DFT results

Formula	Symmetry	Case	expt.	Functional	Remark	Result
Pd8TaZr	Cmmm	-	-	r²SCAN-L	doubtful: it includes the strain energy of another functional's geometry	formation energy -0.22 eV/atom
RhPrSi	P4/nmm	-	-	PBEsol+U	doubtful: the run may have ended in a false, metastable or unconverged electronic or spin state	magnetic moment 0.86 μB/atom
SnCuAg2	Fm-3m	-	-	LDA	-	density of states within about 0.2 eV of the Fermi level 0.221 states/eV per atom; mean Fermi velocity 11.71 10⁵ m/s
SiGeO4	Cmmm	-	-	LDA	-	volume 8.5 Å³/atom
ReSnS2Se2	P-3m1	-	-	rVV10	without LO-TO splitting	highest zone-center phonon 330 cm-1
PbFeBa2O6	Fm-3m	under 6 GPa pressure	-	LAK	not the ground state	density of states within about 0.2 eV of the Fermi level 0.111 states/eV per atom; spin polarisation near the Fermi level 99.02 %; largest spin moment on one atom 3.502 μB
Ga2STe2	Imm2	-	-	DSH	-	calculated smallest direct gap 2.681 eV
Ir2TiSc	P4/mmm	-	-	r²SCAN-L	-	density of states within about 0.2 eV of the Fermi level 0.571 states/eV per atom; mean Fermi velocity 4.150 10⁵ m/s
MnAu2SiS3Te	Cm	-	-	GGA-PBEsol	-	formation energy -0.18 eV/atom
WLiRbO4	P31c	-	-	HSE	-	formation energy -2.26 eV/atom
Tl3SO3F3	R3	-	-	revPBE0	-	calculated band gap 3.61 eV
BiScO4	Cmmm	+1% (010) biaxial strain, out-of-plane dimension fixed	-	r²SCAN	-	onset of strong absorption (10 per μm) 2.402 eV; reflectance at 589 nm 19.29 %; refractive index at 589 nm 2.509; extinction coefficient at 589 nm 0.348; refractive index at 193 nm 2.310; extinction coefficient at 193 nm 1.528
InAuNi2	F-43m	-	-	MACE-MPA-0 (machine-learned potential)	-	formation energy 0.03 eV/atom
Ca3GeO	Imma	-	Ca3GeO (Pm-3m): volume = 21.14 Å³/atom (diffraction)	PET-OMat-S+D3(BJ) (machine-learned potential)	-	volume 20.5 Å³/atom
Ga3AlN2As2	Pm	-	-	r²SCAN-L	-	density of states within about 0.2 eV of the Fermi level 0.025 states/eV per atom
NiPd2Sb4	R-3m	-	-	HSE	doubtful: it includes the strain energy of another functional's geometry	formation energy -0.32 eV/atom
SnGe	Amm2	ε_[100] = -1.5%, uniaxial	-	LDA	-	volume 22.0 Å³/atom
C22H10Cl4N2	P-1	under 3 GPa pressure	-	r²SCAN+D3(BJ)	doubtful	hole mass (harmonic mean over directions) 1.506 m_e
InPtRuMg	P4/mmm	-	-	SevenNet-0 (machine-learned potential)	doubtful: it relaxed to a cell whose proportions differ from the given one's by over 8%	elastic constant C44 57.48 GPa; Poisson's ratio (Hill average) 0.388; longitudinal speed of sound in a polycrystal 4.058 km/s; transverse speed of sound in a polycrystal 1.737 km/s; elastic Debye temperature 228.8 K
HgLiCsTe2	I-4m2	-	-	AM05	-	formation energy -0.88 eV/atom
Ta2Mg4O9	P321	-	-	GGA-PBEsol	-	density 5.962 g/cm³; mean distance to the nearest neighbour 1.929 Å; lattice constant a 5.225 Å; lattice constant c 14.21 Å
AgC4N3	Ima2	+1.6% biaxial strain in the (010) plane, other dimensions held	-	MACE-MPA-0+D3(BJ) (machine-learned potential)	-	energy relative to the unstrained cell 2.760 meV/atom; mean in-plane stress, positive in tension 1.774 GPa
MgHgCdSe3	P3m1	on the lattice of MgHgCdS3	-	PBE0@PBE	-	calculated band gap 2.06 eV
Te2O2SeS	Pm	+2% (001) biaxial strain	-	LDA	-	hole mass (harmonic mean over directions) 0.774 m_e
GaMgF5	C2/c	-1.2% (100) biaxial strain	-	r²SCAN	-	calculated smallest direct gap 6.377 eV
PdCo3Fe	P1	chemically ordered, Cm	-	r²SCAN	-	magnetic moment 1.78 μB/atom
AgMgRbTe2	Cmme	-	-	PET-MAD-S 1.6 (machine-learned potential)	-	shear modulus (Hill average) 5.44 GPa; Young's modulus (Hill average) 14.74 GPa; Poisson's ratio (Hill average) 0.355; longitudinal speed of sound in a polycrystal 2.306 km/s; transverse speed of sound in a polycrystal 1.094 km/s; elastic Debye temperature 112.5 K
PtMn3	P63/mmc	-	-	HSE	-	density of states within about 0.2 eV of the Fermi level 0.355 states/eV per atom
beta-oxygen	-	-	-	N12	-	largest spin moment on one atom 0.843 μB
Cu3Ag5	I4mm	-	-	PET-OMAD-S (machine-learned potential)	-	bulk modulus 126 GPa
Sb4MnSe8	R-3m	+1.6% biaxial strain in the (0001) plane	-	MS0	-	magnetic moment 0.31 μB/atom
NbCaBa2S6	C2/m	under 1 GPa pressure	-	PET-OMat-S (machine-learned potential)	-	volume 25.7 Å³/atom